According to r²SCAN, La3 N3 O2 Si1 [#42] has a peak center of the strongest Raman line of 195 cm-1, an area percentage of the strongest Raman peak of 11, a Raman scattering efficiency of the most intense mode of 110 ×10⁻⁹ per cm per sr, a Raman efficiency summed over all modes of 1100 ×10⁻⁹ per cm per sr and a mean optical dielectric constant of 6.33.
At the r²SCAN level, Ca9 F14 O2 [#147] shows a peak center of the strongest Raman line of 488 cm-1, an area percentage of the strongest Raman peak of 14, a Raman scattering efficiency of the most intense mode of 5.6 ×10⁻⁹ per cm per sr, a Raman efficiency summed over all modes of 40 ×10⁻⁹ per cm per sr and a mean optical dielectric constant of 2.28.
According to r2SCAN+rVV10 and r2SCAN, HfS2 (hafnium disulphide) [#166] has a peak center of the strongest Raman line of 334 cm-1, an area percentage of the strongest Raman peak of 66, a Raman scattering efficiency of the most intense mode of 1600 ×10⁻⁹ per cm per sr, a Raman efficiency summed over all modes of 2500 ×10⁻⁹ per cm per sr and a mean optical dielectric constant of 7.24. Experimentally, HfS2 (P-3m1) has an electronic permittivity of 6.2 (in the basal plane).
At the r²SCAN level, As2 Ba1 Ga2 O7 [#155] shows a peak center of the strongest Raman line of 621 cm-1, an area percentage of the strongest Raman peak of 32, a Raman scattering efficiency of the most intense mode of 77 ×10⁻⁹ per cm per sr, a Raman efficiency summed over all modes of 240 ×10⁻⁹ per cm per sr and a mean optical dielectric constant of 3.04.
According to r2SCAN+rVV10 and r2SCAN, Cu1 In1 Si1 Te4 [#82] has a peak center of the strongest Raman line of 130 cm-1, an area percentage of the strongest Raman peak of 35, a Raman scattering efficiency of the most intense mode of 12000 ×10⁻⁹ per cm per sr, a Raman efficiency summed over all modes of 35000 ×10⁻⁹ per cm per sr and a mean optical dielectric constant of 9.78.
According to r²SCAN, SrGa2As2O7 [R32] has a peak center of the strongest Raman line of 627 cm-1, an area percentage of the strongest Raman peak of 30, a Raman scattering efficiency of the most intense mode of 77 ×10⁻⁹ per cm per sr, a Raman efficiency summed over all modes of 260 ×10⁻⁹ per cm per sr and a mean optical dielectric constant of 3.07.
According to r²SCAN, La2GeMoO8 [I-4] has a peak center of the strongest Raman line of 901 cm-1, an area percentage of the strongest Raman peak of 45, a Raman scattering efficiency of the most intense mode of 700 ×10⁻⁹ per cm per sr, a Raman efficiency summed over all modes of 1500 ×10⁻⁹ per cm per sr and a mean optical dielectric constant of 4.29.
At the r2SCAN+rVV10 and r2SCAN level, AgGaSnTe4 [I-4] shows a peak center of the strongest Raman line of 126 cm-1, an area percentage of the strongest Raman peak of 31, a Raman scattering efficiency of the most intense mode of 26000 ×10⁻⁹ per cm per sr, a Raman efficiency summed over all modes of 86000 ×10⁻⁹ per cm per sr and a mean optical dielectric constant of 10.53.
At the r²SCAN level, monazite-type bismuth(III) phosphate [#14] shows a peak center of the strongest Raman line of 98 cm-1, an area percentage of the strongest Raman peak of 20, a Raman scattering efficiency of the most intense mode of 140 ×10⁻⁹ per cm per sr, a Raman efficiency summed over all modes of 690 ×10⁻⁹ per cm per sr and a mean optical dielectric constant of 4.18.
At the r2SCAN+rVV10 and r2SCAN level, As2 Ba2 Zn1 [#72] shows a peak center of the strongest Raman line of 117 cm-1, an area percentage of the strongest Raman peak of 45, a Raman scattering efficiency of the most intense mode of 1600 ×10⁻⁹ per cm per sr, a Raman efficiency summed over all modes of 3700 ×10⁻⁹ per cm per sr and a mean optical dielectric constant of 9.04.
At the r²SCAN level, Al2 Ge1 O4 [#40] shows a peak center of the strongest Raman line of 137 cm-1, an area percentage of the strongest Raman peak of 31, a Raman scattering efficiency of the most intense mode of 71 ×10⁻⁹ per cm per sr, a Raman efficiency summed over all modes of 230 ×10⁻⁹ per cm per sr and a mean optical dielectric constant of 3.11.
According to r²SCAN, Ag2 Be1 S4 Si1 [#82] has a peak center of the strongest Raman line of 399 cm-1, an area percentage of the strongest Raman peak of 37, a Raman scattering efficiency of the most intense mode of 690 ×10⁻⁹ per cm per sr, a Raman efficiency summed over all modes of 1900 ×10⁻⁹ per cm per sr and a mean optical dielectric constant of 5.86.
According to r²SCAN, stibiocolumbite (NbSbO4) has a peak center of the strongest Raman line of 592 cm-1, an area percentage of the strongest Raman peak of 21, a Raman scattering efficiency of the most intense mode of 1500 ×10⁻⁹ per cm per sr, a Raman efficiency summed over all modes of 7300 ×10⁻⁹ per cm per sr and a mean optical dielectric constant of 5.63.
At the r2SCAN+rVV10 and r2SCAN level, Ba2 N1 P1 Zn1 [#11] shows a peak center of the strongest Raman line of 542 cm-1, an area percentage of the strongest Raman peak of 18, a Raman scattering efficiency of the most intense mode of 930 ×10⁻⁹ per cm per sr, a Raman efficiency summed over all modes of 5300 ×10⁻⁹ per cm per sr and a mean optical dielectric constant of 7.92.
At the r2SCAN+rVV10 and r2SCAN level, C12H6N4O2Zn [Pc] shows a peak center of the strongest Raman line of 1532 cm-1, an area percentage of the strongest Raman peak of 10, a Raman scattering efficiency of the most intense mode of 310 ×10⁻⁹ per cm per sr, a Raman efficiency summed over all modes of 3200 ×10⁻⁹ per cm per sr and a mean optical dielectric constant of 3.32.
According to r2SCAN+rVV10 and r2SCAN, ordered Mg0.5Cd0.5Te [#156] has a peak center of the strongest Raman line of 103 cm-1, an area percentage of the strongest Raman peak of 63, a Raman scattering efficiency of the most intense mode of 3300 ×10⁻⁹ per cm per sr, a Raman efficiency summed over all modes of 5200 ×10⁻⁹ per cm per sr and a mean optical dielectric constant of 7.72.
At the r²SCAN level, tetragonal SiS2 [I-42d] shows a peak center of the strongest Raman line of 315 cm-1, an area percentage of the strongest Raman peak of 66, a Raman scattering efficiency of the most intense mode of 850 ×10⁻⁹ per cm per sr, a Raman efficiency summed over all modes of 1300 ×10⁻⁹ per cm per sr and a mean optical dielectric constant of 4.85.
According to r2SCAN+rVV10 and r2SCAN, SrP [P-62m] has a peak center of the strongest Raman line of 371 cm-1, an area percentage of the strongest Raman peak of 27, a Raman scattering efficiency of the most intense mode of 530 ×10⁻⁹ per cm per sr, a Raman efficiency summed over all modes of 2000 ×10⁻⁹ per cm per sr and a mean optical dielectric constant of 6.67.
According to r2SCAN+rVV10 and r2SCAN, O6 Sn3 W1 [#15] has a peak center of the strongest Raman line of 893 cm-1, an area percentage of the strongest Raman peak of 22, a Raman scattering efficiency of the most intense mode of 1500 ×10⁻⁹ per cm per sr, a Raman efficiency summed over all modes of 6800 ×10⁻⁹ per cm per sr and a mean optical dielectric constant of 5.68.
According to r²SCAN, orthorhombic BiBO has a peak center of the strongest Raman line of 100 cm-1, an area percentage of the strongest Raman peak of 23, a Raman scattering efficiency of the most intense mode of 140 ×10⁻⁹ per cm per sr, a Raman efficiency summed over all modes of 610 ×10⁻⁹ per cm per sr and a mean optical dielectric constant of 4.15. Measurements on BiB3O6 (monoclinic, C2) find an electronic permittivity of 2.9 (single crystal, along b, 300 K, polarized IR reflectivity).
At the r²SCAN level, β-NaFeO2-type lithium indium sulfide shows a peak center of the strongest Raman line of 264 cm-1, an area percentage of the strongest Raman peak of 38, a Raman scattering efficiency of the most intense mode of 540 ×10⁻⁹ per cm per sr, a Raman efficiency summed over all modes of 1400 ×10⁻⁹ per cm per sr and a mean optical dielectric constant of 4.58.
At the r2SCAN+rVV10 and r2SCAN level, ordered InSe0.5S0.5 [#156] shows a peak center of the strongest Raman line of 354 cm-1, an area percentage of the strongest Raman peak of 33, a Raman scattering efficiency of the most intense mode of 4300 ×10⁻⁹ per cm per sr, a Raman efficiency summed over all modes of 13000 ×10⁻⁹ per cm per sr and a mean optical dielectric constant of 6.40.
According to r²SCAN, CuSc5S8 [F-43m] has a peak center of the strongest Raman line of 361 cm-1, an area percentage of the strongest Raman peak of 24, a Raman scattering efficiency of the most intense mode of 1900 ×10⁻⁹ per cm per sr, a Raman efficiency summed over all modes of 8100 ×10⁻⁹ per cm per sr and a mean optical dielectric constant of 7.31.
According to r2SCAN+rVV10 and r2SCAN, Al2 Se2 Te2 Zn1 [#1] has a peak center of the strongest Raman line of 123 cm-1, an area percentage of the strongest Raman peak of 55, a Raman scattering efficiency of the most intense mode of 2400 ×10⁻⁹ per cm per sr, a Raman efficiency summed over all modes of 4300 ×10⁻⁹ per cm per sr and a mean optical dielectric constant of 6.59.
According to r²SCAN, As1 Be1 P1 Sn1 [#9] has a peak center of the strongest Raman line of 212 cm-1, an area percentage of the strongest Raman peak of 26, a Raman scattering efficiency of the most intense mode of 8200 ×10⁻⁹ per cm per sr, a Raman efficiency summed over all modes of 32000 ×10⁻⁹ per cm per sr and a mean optical dielectric constant of 10.64.
According to r²SCAN, Ag2 Ge1 S4 Zn1 [#31] has a peak center of the strongest Raman line of 355 cm-1, an area percentage of the strongest Raman peak of 46, a Raman scattering efficiency of the most intense mode of 3200 ×10⁻⁹ per cm per sr, a Raman efficiency summed over all modes of 6900 ×10⁻⁹ per cm per sr and a mean optical dielectric constant of 6.32.
At the r²SCAN level, LaP3O9 (lanthanum metaphosphate) [#20] shows a peak center of the strongest Raman line of 1194 cm-1, an area percentage of the strongest Raman peak of 17, a Raman scattering efficiency of the most intense mode of 38 ×10⁻⁹ per cm per sr, a Raman efficiency summed over all modes of 220 ×10⁻⁹ per cm per sr and a mean optical dielectric constant of 2.65.
At the r2SCAN+rVV10 and r2SCAN level, InSiS3 [P-31m] shows a peak center of the strongest Raman line of 263 cm-1, an area percentage of the strongest Raman peak of 77, a Raman scattering efficiency of the most intense mode of 3100 ×10⁻⁹ per cm per sr, a Raman efficiency summed over all modes of 4100 ×10⁻⁹ per cm per sr and a mean optical dielectric constant of 6.25.
At the r²SCAN level, tolovkite (IrSbS) [#198] shows a peak center of the strongest Raman line of 110 cm-1, an area percentage of the strongest Raman peak of 36, a Raman scattering efficiency of the most intense mode of 3600 ×10⁻⁹ per cm per sr, a Raman efficiency summed over all modes of 9800 ×10⁻⁹ per cm per sr and a mean optical dielectric constant of 14.54.
At the r²SCAN level, ordered MgSe0.5S0.5 [#166] shows a peak center of the strongest Raman line of 350 cm-1, an area percentage of the strongest Raman peak of 93, a Raman scattering efficiency of the most intense mode of 28 ×10⁻⁹ per cm per sr, a Raman efficiency summed over all modes of 30 ×10⁻⁹ per cm per sr and a mean optical dielectric constant of 5.33.
At the r²SCAN level, wurtzite BeS [P63mc] shows a peak center of the strongest Raman line of 556 cm-1, an area percentage of the strongest Raman peak of 40, a Raman scattering efficiency of the most intense mode of 46 ×10⁻⁹ per cm per sr, a Raman efficiency summed over all modes of 110 ×10⁻⁹ per cm per sr and a mean optical dielectric constant of 4.94.
At the r²SCAN level, BiNbO4 [Pnna] shows a peak center of the strongest Raman line of 620 cm-1, an area percentage of the strongest Raman peak of 33, a Raman scattering efficiency of the most intense mode of 2100 ×10⁻⁹ per cm per sr, a Raman efficiency summed over all modes of 6100 ×10⁻⁹ per cm per sr and a mean optical dielectric constant of 5.54.